crystal & symmetry & case & functional & remark & result & lab value \\
\hline
HfZrGeSiS8 & I-4 & - & HSE06@PBE & - & calculated smallest direct gap 1.585 eV & - \\
GeSi$_{5}$ & P2/m, monoclinic & under 2 GPa pressure & Tersoff (force field) & - & volume 20.0 Å³ per atom & - \\
Lu2GaAlO6 & P-6m2 & - & LDA & - & mean electron effective mass 0.42 electron masses & - \\
Al$_{12}$Eu$_{2}$Mn$_{5}$ & R$\bar{3}$m, rhombohedral & - & PBE+U & - & volume 16.8 Å³ per atom & - \\
FeMnTe$_{2}$ & - & 2D sheet, ε$_{yy}$ = +2%, other strain components zero, y in-plane and ⊥ shortest lattice vector & PBE & - & work function 4.35 eV & - \\
lithium aluminate (LiAlO$_{2}$) & P3m1, trigonal & - & GW (G0W0 from PBEsol) & - & calculated band gap 4.34 eV & - \\
ditungsten carbide (W$_{2}$C) & P$\bar{3}$1m, trigonal & - & PBEsol & - & bulk modulus 358 GPa & - \\
niobium oxytrichloride (NbOCl$_{3}$) & P4$_{2}$/mnm, tetragonal & -3.6% biaxial strain parallel to (001), zero out-of-plane strain & PBE0 & - & calculated band gap 4.31 eV & - \\
InAlPAs & R3m & - & AM05 & - & mean electron effective mass 0.08 electron masses & - \\
FGaH$_{2}$ & P4/mmm, tetragonal & - & SevenNet-0 (machine-learned potential) & - & volume 11.4 Å³ per atom & - \\
Al$_{4}$GaP$_{5}$ & Imm2, orthorhombic & under 1.5 GPa pressure & PBEsol & - & lowest optical phonon at the zone centre (negative if imaginary) 87.90 cm⁻¹; mean electronic relative permittivity 8.718; long-wavelength refractive index (mean over directions) 2.953 & - \\
PdNiGeSi & Pmn21 & - & PBEsol & - & density of states within about 0.2 eV of the Fermi level 0.281 states/eV per atom & - \\
BaTe$_{3}$Zr & P6$_{3}$/mmc, hexagonal & - & PBE & - & volume 34.9 Å³ per atom & - \\
KMgSb & P4/nmm, tetragonal & -4.5% biaxial strain parallel to (110) & PBEsol & - & hole mass (harmonic mean over directions) 0.523 m_e & - \\
CGe$_{3}$Si$_{6}$Sn$_{2}$ & Cm, monoclinic & -0.75% biaxial strain parallel to (001) & GFN1-xTB (tight binding) & - & volume 21.4 Å³ per atom & - \\
magnesium metagermanate (MgGeO$_{3}$) & R32, rhombohedral & -0.8% biaxial strain parallel to (11$\bar{2}$0) & r²SCAN & - & mean electron effective mass 0.33 electron masses & - \\
HfSSe & - & 2D sheet & HSEsol & - & calculated band gap 1.20 eV & - \\
O3-sodium cobalt oxide & - & - & PBE & without LO-TO splitting & highest zone-center phonon frequency 557 cm⁻¹ & highest zone-centre phonon 586 cm⁻¹ (powder, Raman scattering) \\
wurtzite cadmium sulfide & P6$_{3}$mc, hexagonal & - & r²SCAN & - & volume 25.5 Å³ per atom & volume 25.12 Å³/atom (diffraction) \\
lutetium oxyfluoride (LuOF) & R$\bar{3}$m, rhombohedral & - & HSE03 & - & calculated smallest direct gap 6.787 eV & - \\
fcc iridium & Fm$\bar{3}$m, cubic & - & GFN1-xTB (tight binding) & - & shear modulus (Hill average) 107.4 GPa; Young's modulus (Hill average) 276.0 GPa; elastic constant C11 351.4 GPa; elastic constant C12 144.6 GPa; elastic constant C44 110.2 GPa & shear modulus 209 GPa (fcc), Young's modulus 517 GPa (polycrystal, annealed), C11 580 GPa (fcc, 298 K), C12 242 GPa (single crystal, 300 K), C44 256 GPa (single crystal, 300 K) \\
MnCo2 & P-3m1 & at 5 GPa & r²SCAN & - & volume 9.9 Å³ per atom & - \\
Hf2Zn & I4/mmm & - & LDA & - & density of states within about 0.2 eV of the Fermi level 0.785 states/eV per atom; mean Fermi velocity 3.771 10⁵ m/s & - \\
CrMoN$_{3}$W & P3m1, trigonal & - & PBEsol & - & volume 9.4 Å³ per atom & - \\
Pt3CuAl4 & R3 & - & vdW-DF2 & - & density of states within about 0.2 eV of the Fermi level 0.247 states/eV per atom & - \\
CoCu & Pmm2, orthorhombic & - & MACE-MPA-0 (machine-learned potential) & - & formation energy 0.14 eV per atom & - \\
MgO$_{2}$Zn & R$\bar{3}$m, rhombohedral & - & PBEsol+D3(BJ) & doubtful: it includes the strain energy of another functional's geometry & energy relative to the Cm structure -47.66 meV/atom & - \\
CdMgSTe & R3m, rhombohedral & +0.5% biaxial strain parallel to (11$\bar{2}$0) & CHGNet 0.3.0 (machine-learned potential) & - & volume 29.3 Å³ per atom & - \\
Al$_{3}$GaO$_{6}$ & R3, rhombohedral & +1.2% biaxial strain parallel to (0001) & PBE & - & volume 9.2 Å³ per atom & - \\
AgAlAs2P2 & C2 & - & PBE & - & hole mass (harmonic mean over directions) 0.557 m_e & - \\
CoCr$_{2}$FeO$_{6}$ & R3, rhombohedral & +0.5% biaxial strain parallel to (11$\bar{2}$0) & PBEsol & - & largest spin moment on one atom 3.417 μB; energy relative to the unstrained cell 0.370 meV/atom; mean in-plane stress, positive in tension 1.347 GPa & - \\
AlAs$_{3}$Ga$_{2}$ & Imm2, orthorhombic & - & PBEsol & - & longest distance from Al to its first shell of neighbours 2.460 Å & - \\